HSE06 gives rhombohedral Bi2Ge3Te6 (R-3m, No. 166) a computed Eg (direct) of 0.93 eV. In the lab, Bi2Ge3Te6 (R-3m) shows a band gap of 0.24 eV (0 K, intrinsic conductivity against temperature).
PBE gives tetragonal CsMnP (P4/nmm, No. 129) a V/N of 34.1 Å³/atom.
r2SCAN predicts that monoclinic K2OsBr6 (C2/m, No. 12) has a calculated density of 4.44 g/cm³, an energy relative to the most stable decomposition products of -44 meV/atom and a cohesive energy of 3.04 eV per atom.
r2SCAN gives orthorhombic SrCa3Cu (Cmcm, No. 63) a calculated density of 2.38 g/cm³, an energy relative to the most stable decomposition products of 13 meV/atom, a cohesive energy of 2.43 eV per atom and a total DOS at the Fermi energy of 0.83 per eV per atom.
r2SCAN+rVV10 gives GdLu3S6 (P21/m) a V/N of 21.9 Å³/atom. Measurements on it find a volume of 22.55 Å³/atom (diffraction).
HSE06 gives hexagonal MgS (P63/mmc, No. 194) a computed energy band gap of 4.04 eV.
r2SCAN gives CsCl-type HfIr (spin-restricted) a ΔEf of -0.93 eV per atom. In the lab, HfIr (phase not stated) shows a formation enthalpy of -196.1 kJ/mol (crystal structure not reported).
r2SCAN+rVV10 predicts that trigonal SrCdHf2S6 (P-31m, No. 162) has a V/N of 24.6 Å³/atom.
r2SCAN gives orthorhombic K2PtTe2 (Immm, No. 71) a G-modulus of 12 GPa and a Young's modulus of 30 GPa.
PBE0 gives PbFCl-type SrClF a computed energy band gap of 8.10 eV.
r2SCAN gives tetragonal Mo4TcGeB2 (I4/mcm, No. 140) a calculated density of 9.44 g/cm³, a cohesive energy of 5.92 eV per atom and a total DOS at the Fermi energy of 0.698 per eV per atom.
r2SCAN predicts that tetragonal Y4AsP2 (I4/mmm, No. 139) has a net magnetization of 0.00 μB/atom.
r2SCAN+rVV10 predicts that trigonal CaThI6 (P-31c, No. 163) has a computed energy band gap of 3.40 eV.
r2SCAN+rVV10 gives monoclinic SrSb2 (P21/m, No. 11) a net magnetization of 0.00 μB/atom.
HSE06 predicts that monoclinic Ag2SnTe2 (P2/c, No. 13) has a computed Eg (direct) of 0.67 eV.
an optimally tuned hybrid with spin-orbit coupling predicts that cubic CdSc2S4 (Fd-3m, No. 227) has a computed energy band gap of 2.37 eV. As measured, it has a band gap of 2.3 eV (spinel).
r2SCAN predicts that trigonal Li3LuSb2 (P-3m1, No. 164) has a ΔEf of -0.91 eV per atom.
r2SCAN+rVV10 gives orthorhombic CsAuHfSe2S (Cmcm, No. 63) a ΔEf of -1.20 eV per atom.
r2SCAN+rVV10 predicts that cubic NaLi2P (Fm-3m, No. 225) has a ΔEf of -0.66 eV per atom.
r2SCAN, by a search for non-collinear orders predicts that orthorhombic MnMoN2 (Pbcm, No. 57) has a net magnetic moment (non-collinear calculation) of 0.00 μB per formula unit.
GW (G₀W₀@r2SCAN) gives rhombohedral RbPF6 (R-3, No. 148) (start: r²SCAN) a computed energy band gap of 13.41 eV.
r2SCAN+rVV10 gives rhombohedral Eu3(PO4)2 (R-3m, No. 166) a net magnetization of 1.62 μB/atom.
r2SCAN+rVV10 predicts that Cr2O4(IO3) (P1) has a ΔEf of -1.43 eV per atom.
r2SCANh predicts that Li5YO4 (C2/m) has a computed Eg (direct) of 6.06 eV, a calculated density of 3.24 g/cm³ and an energy relative to the most stable decomposition products of 43 meV/atom.
r2SCAN+rVV10 gives defect chalcopyrite HgGa2S4 a calculated density of 4.96 g/cm³, an energy relative to the most stable decomposition products of -26 meV/atom and a cohesive energy of 3.41 eV per atom. Measurements on HgGa2S4 (I-4) find a density of 5 g/cm³ (defect chalcopyrite).
r2SCAN+rVV10 gives cubic Tl2SnCl6 (Fm-3m, No. 225) a net magnetization of 0.00 μB/atom.
PBE predicts that monoclinic Li2Mn3F12 (C2, No. 5) has a site magnetic moment (max.) of 3.78 Bohr magnetons, a spontaneous magnetization of 0.66 T and a min(E_non-FM) − EFM of 9 meV per magnetic atom.
r2SCAN+rVV10 predicts that TaOF3 (P-1) has a ΔEf of -3.39 eV per atom.
PBEsol gives ilmenite-type MgSnO3 (R-3, No. 148) an average linear CTE at room temperature from full quasi-harmonic PBEsol calculations of 8.3 ppm/°C and a proportion of the expansion from γ > 0 modes offset by γ < 0 modes at room temperature in PBEsol of 0.0 %.
r2SCAN+U+rVV10 gives orthorhombic Mn2O3 (Fdd2, No. 43) a calculated density of 5.25 g/cm³ and an energy relative to the most stable decomposition products of 54 meV/atom. When Mn2O3 (α, Ia-3) is measured, the density is 4.89 g/cm³ (298 K).
r2SCAN+U predicts that orthorhombic NiAlBO4 (Pnma, No. 62) has a bulk modulus B0 of 202 GPa.
r2SCAN gives tetragonal Rh2BeAl2 (P4/nmm, No. 129) a ΔEf of -0.77 eV per atom.